Simulation summary

Calculations on B2 AlRh with DFT-LDA yield a density of states within about 0.2 eV of the Fermi energy of 0.257 states/eV per atom, a mean magnitude of the group velocity on the Fermi surface of 5.679 10⁵ m/s, a polycrystalline shear modulus in the Voigt-Reuss-Hill approximation of 103.3 GPa, a Hill Young's modulus E_H of 268.9 GPa, an isotropic Poisson ratio (VRH) of 0.301 and a polycrystalline P-wave velocity of 6.587 km s⁻¹.
With PET-MAD-S 1.6 (machine-learned potential), we obtain for TiPt3Si4 (Pm) (+1.5% biaxial strain in the (001) plane) a volume per atom of 15.4 Å³ per atom.
Calculations on indium pyrosilicate (C2/m, monoclinic) with PET-OMat-S (machine-learned potential) yield a volume per atom of 12.4 Å³ per atom. As measured, it has a volume of 11.89 Å³/atom (300 K, diffraction).
With DFT-LDA, we obtain for an atomically thin sheet of nickel monoxide (biaxially strained in plane by -0.75%) a magnetic moment per atom of 0.49 μB per atom.
With PBE+D3(BJ), we obtain for HfSnSe4 (C2/m) (+2.4% biaxial strain in the (100) plane) a longest Sn–X distance (X = first-shell neighbor) of 2.824 angstrom and an out-of-plane strain ε_⊥ for the (100) orientation of -1.814 %.
Calculations on BiCoS3 (P4mm, tetragonal) (uniaxial ε_[001] = +2%, ε_⊥ = 0) with DFT-LDA yield a density of states within about 0.2 eV of the Fermi energy of 0.744 states/eV per atom, an elastic strain energy of 1.808 meV atom⁻¹ and a uniaxial stress σ (positive in tension) of 1.907 GPa.
Calculations on CdSe2Sn (P-6m2, hexagonal) with rev-vdW-DF2 yield a volume per atom of 33.4 Å³ per atom.
Calculations on B2 caesium iodide (8 GPa) with PBEsol+D3(BJ) yield a volume per atom of 33.0 Å³ per atom. As measured, CsI (Pm-3m) at ambient pressure has a volume of 47.62 Å³/atom (diffraction).
Calculations on BiMnS3 (C2/m, monoclinic) (biaxially strained by +0.75% in the (010) plane) with DFT-LDA yield an electron effective mass m* of 0.52 mₑ.
Calculations on Li5V2F13 (C2/m) with PBE+U yield a magnetic moment per atom of 0.10 μB per atom.
With DFT (PBEsol), we obtain for HfN3Ti2 (P-3m1, trigonal) a density of states within about 0.2 eV of the Fermi energy of 0.346 states/eV per atom.
Calculations on Pb2ZrTiO6 (I4mm) (-2.4% biaxial strain in the (001) plane, other dimensions held) with DFT (PBE) yield an elastic strain energy of 17.80 meV atom⁻¹ and a mean in-plane normal stress in the tension-positive convention of -9.148 GPa.
With DFT-LDA, we obtain for Ca2AlTaO6 (I4/m) an electron effective mass m* of 1.25 mₑ.
Calculations on fluorite-type barium difluoride with DFT (PBE) (remark: without LO-TO splitting) yield a highest optical phonon frequency at Γ of 231 1/cm. Measurements on it find a highest zone-centre phonon of 240.9 cm⁻¹ (fluorite, single crystal, 300 K, Raman spectroscopy).
With PET-OMat-S (machine-learned potential), we obtain for ordered Cd0.2Mg0.8O (Cm, monoclinic) a polycrystalline shear modulus in the Voigt-Reuss-Hill approximation of 42.67 GPa and a Hill Young's modulus E_H of 113.1 GPa.
With PBE+D3(BJ), we obtain for I2InP2V (P-6m2, hexagonal) ((0001) plane strained biaxially by +1%, remaining dimensions unchanged) a density of states within about 0.2 eV of the Fermi energy of 0.469 states/eV per atom, an elastic strain energy of 1.906 meV atom⁻¹ and a mean in-plane normal stress in the tension-positive convention of 1.258 GPa.